| Compound | Symmetry | lab value | Theory | Cell volume per atom [Å^3/atom] |
|---|---|---|---|---|
| C6H6O6U | Pnnm | volume 12.02 Å³/atom (300 K, diffraction) | r2SCAN+rVV10 | 11.2 |
| Cs2Li2CeO4 | C2/m | - | r²SCAN | 16.7 |
| FeCo4Zn2 | Cmmm | - | r²SCAN | 12.2 |
| CaSn2I6 | R-3m | - | r2SCAN+rVV10 | 40.6 |
| CsPrTiSe4 | P2_1/m | - | r2SCAN+rVV10 | 32.1 |
| Mn5Pd4Au | P4/mmm | - | r²SCAN | 15.0 |
| PdGeAs4 | P2_1/c | - | r²SCAN | 19.4 |
| Y2FeSn6 | Cmmm | - | r²SCAN | 24.8 |
| C6H3Li2N3O7 | P2_1 | volume 10.73 Å³/atom (293 K, diffraction) | r2SCAN+rVV10 | 10.2 |
| NaPb2PuO6 | R3 | - | r2SCAN+U | 15.2 |
| Rb2KLaCl6 | P21/c | - | r2SCAN+rVV10 | 33.5 |
| Ta2AuAl | I4/mmm | - | r²SCAN | 16.8 |
| LaRuIn2 | Cmcm | - | r²SCAN | 23.2 |
| Ag6NiCl12 | R-3 | - | r2SCAN+U+rVV10 | 22.2 |
| antiperovskite Co3ZnN | - | - | r²SCAN | 10.3 |
| Y4GaC2S | P-6m2 | - | r²SCAN | 20.5 |
| Zr10WSb5 | I422 | - | r²SCAN | 22.1 |
| KScP2Se7 | C2 | - | r2SCAN+rVV10 | 28.5 |
| Mg3Co2Ga | Fd-3m | - | r²SCAN | 15.9 |
| Co2NbTe3 | P2_1/m | - | r2SCAN+rVV10 | 23.0 |
| Tl6Si2O7 | P-3 | - | r²SCAN | 21.7 |
| TlBa2MnCl8 | P-1 | - | r2SCAN+U+rVV10 | 27.8 |
| La3Cu4Zn4 | Immm | - | r²SCAN | 19.5 |
| RbAgPaTe3 | P2_1/m | - | r2SCAN+rVV10 | 35.8 |
| BaCaNiF7 | P21/c | - | r2SCAN+U | 14.0 |
| La5Ag2Ga2 | Cmce | - | r²SCAN | 29.7 |
| CuSbOTe | Pbcm | - | r²SCAN | 19.9 |
| amblygonite (LiAl(PO4)F) | - | - | r²SCAN | 9.9 |
| SrY2Ge2 | P4/mbm | - | r²SCAN | 26.4 |
| Tm3Ni6Ga2 | Im-3m | - | r²SCAN | 15.2 |
| Ba4AsS2Br | P2/m | - | r2SCAN+rVV10 | 34.9 |
| Mg2Pd4Al3 | C2/m | - | r²SCAN | 15.5 |